DFT results

We ran DFT (r2SCAN) on Ba4PBiO (I4mm) and found that its electron band mass is 0.26 m0.
We ran DFT (r2SCAN) on MoV3C4 (P4/mmm) (on the lattice of V3CrC4) and found that its D(E) averaged from about 0.2 eV below to about 0.2 eV above EF is 0.480 states/eV per atom, its Hill shear modulus is 254.4 GPa, its Young's modulus E in the Hill approximation is 635.0 GPa, its elastic tensor component C11 is 748.0 GPa, its elastic tensor component C12 is 337.2 GPa and its elastic tensor component C13 is 185.1 GPa.
We ran DFT-LDA on Co4Cu (I4/m) (on the lattice of Ir4Cu) and found that its D(E) averaged from about 0.2 eV below to about 0.2 eV above EF is 1.319 states/eV per atom, its DOS spin polarization near EF is -73.58 % and its highest spin magnetic moment among all atomic sites is 1.762 μB.
We ran revTPSS on GaAuSc (P-6m2) and found that its reflectance at 589 nm is 48.83 %, its 589 nm refractive index is 2.566, its extinction coefficient k at 589 nm is 2.710, its 193 nm refractive index is 1.381 and its extinction coefficient k at 193 nm is 2.148.
When Ni3Co3Fe (P6_3/m) (-3.6% biaxial strain in the (0001) plane, other dimensions held) is calculated with hybrid DFT (HSE06), the magnetic moment per atom is 1.5 μB per atom.
We ran PET-OMAD-S (machine-learned potential) on ZnPbTe2 (I-42d) and found that its elastic tensor component C11 is 55.67 GPa, its elastic tensor component C12 is 40.06 GPa, its elastic tensor component C13 is 26.16 GPa, its elastic tensor component C33 is 27.23 GPa and its elastic tensor component C44 is 7.08 GPa.
When HfZrMo2Si2 (Pmn21) is calculated with DFT (PBEsol), the elastic Debye temperature θD is 457.0 K.
We ran optB88-vdW on Ru3Ti5 (P4/mmm) (+2.4% biaxial strain in the (100) plane) and found that its D(E) averaged from about 0.2 eV below to about 0.2 eV above EF is 0.753 states/eV per atom.
We ran DFT (r2SCAN) on TiCaP2O8 (C2/m) (+2.4% biaxial strain in the (100) plane) and found that its photon energy at which the absorption coefficient reaches 10 μm⁻¹ is 3.435 eV, its reflectance at 589 nm is 10.74 %, its 589 nm refractive index is 1.975, its extinction coefficient k at 589 nm is 0.000, its 193 nm refractive index is 1.674 and its extinction coefficient k at 193 nm is 0.385.
When NbFeIrNi (Pmmm) is calculated with TPSS, the magnetic moment per atom is 0.4 μB per atom.
We ran hybrid DFT (HSE06) on Mg3Nb2O8 (C2/m) (-3% uniaxial strain along [100], other dimensions held) and found that its photon energy at which the absorption coefficient reaches 10 μm⁻¹ is 6.388 eV, its reflectance at 589 nm is 10.06 %, its 589 nm refractive index is 1.929, its extinction coefficient k at 589 nm is 0.000, its 193 nm refractive index is 2.666 and its extinction coefficient k at 193 nm is 0.171.
We ran MACE-MPA-0 (machine-learned potential) on InSrB2O6 (R-3) and found that its lowest optical phonon frequency at Γ (imaginary shown as negative) is 91.73 cm-1.
When YLa3Mg2O8 (Amm2) is calculated with DFT (r2SCAN), the calculated band gap is 3.1 eV.
When PbSi9C2 (P3m1) is calculated with DFT (r2SCAN), the D(E) averaged from about 0.4 eV below to about 0.4 eV above EF is 0.142 states/eV per atom.
When C9Fe3O9Te2 (P-1) is calculated with r2SCAN+rVV10+SOC, the V/N is 16 Å3/atom. When it is measured, the volume is 17.23 Å³/atom (diffraction).
We ran DFT (PBEsol) on In3MgBa (I-4m2) (at 3 GPa) and found that its V/N is 27 Å3/atom.
We ran SCAN+rVV10 on SnO (Pca21) (+3% uniaxial strain along [100]) and found that its hole effective mass (harmonic mean over directions) is 0.846 m0, its median photon energy hν for optical transitions is 4.510 eV, its total energy per atom referenced to zero strain is 1.821 meV/atom and its σ_uniaxial (tensile > 0) is 1.437 GPa.
We ran rSCAN on In2Al3N5 (Immm) (remark: doubtful) and found that its electron band mass is 0.23 m0.
We ran DFT (r2SCAN) on Zn2V3 (I4/mmm) (+1.5% uniaxial strain along [110]) and found that its a is 2.529 Å, its length of lattice vector c is 20.89 Å, its ρ_calc is 7.052 g/cc, its mean NN distance is 2.529 Å, its minimum first-shell distance around V is 2.529 Å and its longest V–neighbour distance in the first coordination sphere is 2.782 Å.
We ran DFT (r2SCAN) on AgSr8N4 (R-3m) and found that its calculated band gap is 0.0 eV.
When GeSbTe3 (P2_1/m) (+1.5% shear strain between [010] and [100]) is calculated with rev-vdW-DF2, the calculated band gap is 0.0 eV.
When HoSe (I4/mmm) (+3% uniaxial strain along [100], other dimensions held) is calculated with DFT (PBEsol), the magnetic moment per atom is 0.0 μB per atom.
We ran HSEsol on HgNiPt4 (P4/mmm) and found that its calculated band gap is 0.0 eV.
When TiBaP2 (Cmcm) is calculated with revTPSS, the calculated band gap is 0.0 eV.
We ran r2SCAN+SOC on AlPd2Ge (P2_1/c) (remark: doubtful: it includes the strain energy of another functional's geometry) and found that its formation energy from the elements is -0.6 eV atom⁻¹.
When SnHf4Se5Te5 (P3m1) is calculated with r2SCAN+rVV10, the D(E) averaged from about 0.4 eV below to about 0.4 eV above EF is 0.183 states/eV per atom.
When zirconium monogermanide (Pnma) (at 4 GPa) is calculated with DFT (r2SCAN), the V/N is 18 Å3/atom.
When LaZnAlGaSn (P4mm) is calculated with PET-OMAD-S (machine-learned potential), the formation energy from the elements is -0.4 eV atom⁻¹.
When HfAl2MgO6 (R3) is calculated with SevenNet-l3i5 (machine-learned potential), the formation energy from the elements is -3.1 eV atom⁻¹.
When PtTiGeSi (Pmn2_1) is calculated with DFT-LDA (remark: doubtful: it includes the strain energy of another functional's geometry), the formation energy from the elements is -0.5 eV atom⁻¹.
When C2H4N2Te2 (P2_1/c) is calculated with evGW0@r2SCAN, the calculated minimum vertical band gap is 2.944 eV.
We ran DFT (r2SCAN) on In2AgAuNi (P3m1) (-2% uniaxial strain along [11-20]) and found that its a is 4.495 Å, its length of lattice vector c is 5.537 Å, its ρ_calc is 10.36 g/cc, its mean NN distance is 2.684 Å, its minimum first-shell distance around Ni is 2.609 Å and its longest Ni–neighbour distance in the first coordination sphere is 3.210 Å.